{"formula": "Cu₃Ni₂Pt (11-20) surface", "sg": "P-6m2, no. 187", "case": "film thickness 5.2 Å", "xc": "HSE06", "calculated Eg [eV]": 0.00}
{"formula": "Co₃FePd₃ (010) surface", "sg": "Imm2, no. 44", "case": "film thickness 7.1 Å", "xc": "HSE06", "calculated Eg [eV]": 0.00}
{"formula": "Ca₂Mg₃O₆Sr", "sg": "C2/m, no. 12", "xc": "RS-DDH", "calculated Eg [eV]": 6.35}
{"formula": "As₄CsKNa₁₀", "sg": "C2/m, no. 12", "xc": "PBEsol+D3(BJ)", "calculated Eg [eV]": 0.00}
{"formula": "In3AlSb4", "sg": "P3m1", "case": "(11-20) surface, 4.5 Å film", "xc": "HSE06", "calculated Eg [eV]": 2.00}
{"formula": "Ge₂Si", "sg": "P-3m1, no. 164", "xc": "LDA", "calculated Eg [eV]": 0.28}
{"formula": "AgPt₅Zn₆ (010) surface", "sg": "Cmmm, no. 65", "case": "film thickness 18.0 Å", "xc": "HSE06", "calculated Eg [eV]": 0.00}
{"formula": "BrHIn (001) surface", "sg": "C2/m, no. 12", "case": "film thickness 8.9 Å", "xc": "PBEsol", "calculated Eg [eV]": 2.46}
{"formula": "O₁₂V₆W", "sg": "R-3, no. 148", "xc": "HSE06", "remark": "doubtful", "calculated Eg [eV]": 1.38}
{"formula": "AlGa₂Sr", "sg": "Pnma, no. 62", "xc": "LDA", "calculated Eg [eV]": 0.00}
{"formula": "AlAs₂Ga₂P", "sg": "C2/m, no. 12", "xc": "PBEsol", "calculated Eg [eV]": 0.00}
{"formula": "Au₂Pd₅Zn₂ (010) surface", "sg": "C2/m, no. 12", "case": "film thickness 6.0 Å", "xc": "r2SCAN", "calculated Eg [eV]": 0.00}
{"formula": "FeHf₂Ta", "sg": "Fmmm, no. 69", "xc": "r2SCAN", "calculated Eg [eV]": 0.00}
{"formula": "Ca4SnP", "sg": "P4/mmm", "case": "(101) surface, 16.4 Å film", "xc": "HSE06", "calculated Eg [eV]": 0.00}
{"formula": "Sc4Zn3Si", "sg": "R-3m", "case": "(10-10) surface, 5.4 Å film", "xc": "HSE06", "calculated Eg [eV]": 0.00}
{"formula": "Hf₄S₈Se₂V", "sg": "Cm, no. 8", "xc": "HSE06+D3(BJ)", "calculated Eg [eV]": 0.80}
{"formula": "GePtSe", "sg": "Pca2₁, no. 29", "xc": "HSE06", "calculated Eg [eV]": 0.92}
{"formula": "ClLaO₂Pb (010) surface", "sg": "P2₁/m, no. 11", "case": "film thickness 8.2 Å", "xc": "mTASK", "remark": "doubtful", "calculated Eg [eV]": 4.68}
{"formula": "Ga₅Mn₂", "sg": "P4/mbm, no. 127", "xc": "HSE06", "calculated Eg [eV]": 0.00}
{"formula": "Ba₃In₂P₄", "sg": "C2/m, no. 12", "xc": "HSE06", "calculated Eg [eV]": 0.93}
{"formula": "RhPt8Al2", "sg": "C2/m", "case": "(001) surface, 5.9 Å film", "xc": "HSEsol", "calculated Eg [eV]": 0.00}
{"formula": "InPd", "sg": "C2/m, no. 12", "experiment": "InPd (B2, Pm-3m): band gap = 0 eV (a metal, no gap)", "xc": "HISS", "calculated Eg [eV]": 0.00}
{"formula": "ordered MnAs₀.₅Sb₀.₅ (11-20) surface", "sg": "P-6m2, no. 187", "case": "film thickness 3.7 Å", "xc": "HISS", "calculated Eg [eV]": 0.00}
{"formula": "BPTa₂ (11-20) surface", "sg": "P6₃/mmc, no. 194", "case": "film thickness 8.3 Å", "xc": "HSE06", "calculated Eg [eV]": 0.00}
{"formula": "gold (110) surface", "sg": "C2/m, no. 12", "case": "film thickness 9.9 Å", "experiment": "bulk Au (phase not stated): band gap = 0 eV (a metal, no gap)", "xc": "HISS+SOC", "calculated Eg [eV]": 0.00}
{"formula": "In2S3", "sg": "Cc", "experiment": "In2S3 (β, I41/amd): band gap = 2.0 eV (direct)", "xc": "PBEsol", "calculated Eg [eV]": 1.55}
{"formula": "zinc orthovanadate", "sg": "R-3m, no. 166", "experiment": "Zn3V2O8 (Cmce): band gap = 2.96 eV (powder, UV-vis absorption edge with integrating sphere)", "xc": "HISS", "calculated Eg [eV]": 5.32}
{"formula": "NbZnGa", "sg": "P4/nmm", "case": "(100) surface, 9.2 Å film", "xc": "HSE06", "calculated Eg [eV]": 0.00}
{"formula": "BaNi₂Si", "case": "slab model of the (100) surface, about 10 Å thick, with lanthanum in place of the outermost barium", "xc": "HISS+SOC", "calculated Eg [eV]": 0.00}
{"formula": "AgAl₃Ge₂La₃ (10-10) surface", "sg": "P-62m, no. 189", "case": "film thickness 6.3 Å", "xc": "HSE03", "calculated Eg [eV]": 0.00}
{"formula": "ordered Hf₀.₅Zr₀.₅Ge (010) surface", "sg": "Pmc2₁, no. 26", "case": "film thickness 5.3 Å", "xc": "HSE06", "calculated Eg [eV]": 0.00}
{"formula": "Cu₂HgS₄Si", "sg": "Pmn2₁, no. 31", "xc": "HSE06", "calculated Eg [eV]": 1.72}